## WC-type molybdenum mononitride, (11-20) face, 10.0 Å thick
DFT-LDA results
remark: doubtful: it includes the strain energy of another functional's geometry
E_surf: 2.45 J m⁻²

## monoclinic ordered Ta0.5Nb0.5P (space group C2)
DFT (PBE) results
unit-cell edge length a: 4.726 Å
cell length b: 11.41 Å
lattice constant c: 7.469 Å
D_calc: 8.753 g cm⁻³
nearest-neighbor distance averaged over all atoms: 2.536 Å
β angle of the conventional unit cell: 108.4 degrees

## orthorhombic Y3TaO7 (space group Cmcm)
DFT (PBE) results
ΔEf: -3.44 eV atom⁻¹

## Sc2GaN3 (space group P-3m1)
PET-OMat-S (machine-learned potential) results
mean atomic volume: 11.0 Å³ per atom

## hexagonal CaPt5 (space group P6/mmm)
revPBE results
mean atomic volume: 18.8 Å³ per atom

## trigonal ordered SnSe0.25S1.75 (space group P3m1), 2D slab, 2 ML
optB86b-vdW results
remark: doubtful
conduction band minimum below the vacuum level: 5.34 eV

## tetragonal LaAl4 (space group I4/mmm), (100) face, 8.7 Å thick
WC results
remark: doubtful: it includes the strain energy of another functional's geometry
E_surf: 1.07 J m⁻²

## trigonal PtSeTe (space group P-3m1), (10-10) face, 13.6 Å thick
DFT (PBE) results
remark: doubtful: it includes the strain energy of another functional's geometry
E_surf: 0.52 J m⁻²

## tetragonal LiCu3 (space group I4/mmm), (100) face, 9.1 Å thick
PBEsol+D3(BJ) results
computed energy gap: 0.00 eV

## tetragonal Rb2AgSbI6 (space group P4/mmm)
DFT (PBEsol) results
D_calc: 4.627 g cm⁻³
nearest-neighbor distance averaged over all atoms: 3.118 Å
unit-cell edge length a: 5.883 Å
lattice constant c: 12.05 Å
mean bond length at the Rb site for 12-fold coordination: 4.227 Å

## 2H epsilon-gallium selenide, 2D slab, 3 ML
PBE+D3(BJ) results
conduction band minimum below the vacuum level: 4.06 eV
expt.: GaSe (phase not stated): electron affinity = 3.35 eV

## η2-AlCu
EAM (force field) results
mean atomic volume: 13.4 Å³ per atom
expt.: volume = 14.03 Å³/atom (diffraction)

## W2Mo (space group P-3m1), neutral Mo vacancy, 27-atom cell
r2SCAN+SOC results
N(E) within ~0.4 eV of EF: 0.485 states/eV per atom

## rhombohedral ordered AlP0.5Sb0.5 (space group R3m), (11-20) face, 12.4 Å thick
PBE+D3 results
remark: doubtful: it includes the strain energy of another functional's geometry
E_surf: 0.70 J m⁻²

## hexagonal tantalum carbide (space group P63mc), (10-10) face, 5.9 Å thick
DFT (PBEsol) results
WF: 4.85 eV
expt.: TaC (Fm-3m): work function = 3.7 eV (approximate, in vacuum)

## YBi2SbS6 (space group Cm), sheet, 1 layer
PET-OMAD-S+D3(BJ) (machine-learned potential) results
ΔEf: -0.81 eV atom⁻¹

## CdZnO2 (space group P3m1), neutral Cd vacancy (site 2 of 3), 36-atom cell, from the pure elements
DFT (PBEsol) results
E_form: 4.56 eV

## orthorhombic ordered CdS0.8Se0.2 (space group Imm2), (100) face, 6.2 Å thick
HSE06@PBE results
ionization energy: 6.46 eV

## alpha-lanthanum disulfide (space group P21/c), Sb_S (next to 5 La), 1/16 substitution
DFT (PBEsol) results
unit-cell edge length a: 8.124 Å
cell length b: 4.131 Å
lattice constant c: 8.159 Å
doped-site bond distance d_avg, averaged over the 5 nearest neighbours: 3.104 Å
per-atom volume change ΔV/V0: 2.829 %

## monoclinic ordered ZrAs1.25P0.75 (space group Pm), Sb_As (site 3 of 5), dopant: Sb, 10%
DFT-LDA results
N(E) within ~0.4 eV of EF: 0.194 states/eV per atom

## tetragonal silver(II) oxide (space group P42/mmc), (101) face, 11.1 Å thick
r2SCAN+D3(BJ) results
remark: doubtful: it includes the strain energy of another functional's geometry
E_surf: 0.76 J m⁻²

## 3R-NbS2 (space group R3m), sheet, 1 layer
PBE+D3(BJ) results
cleavage energy Ecl: 0.55 J m⁻²

## monoclinic Ti6C5N (space group C2/m), (010) face, 13.5 Å thick
DFT-LDA results
N(E) within ~0.2 eV of EF: 0.317 states/eV per atom

## L12 Ni3Fe (space group Pm-3m), (111) face, 6.0 Å thick
PW91 results
magnetization M: 1.21 Bohr magnetons per atom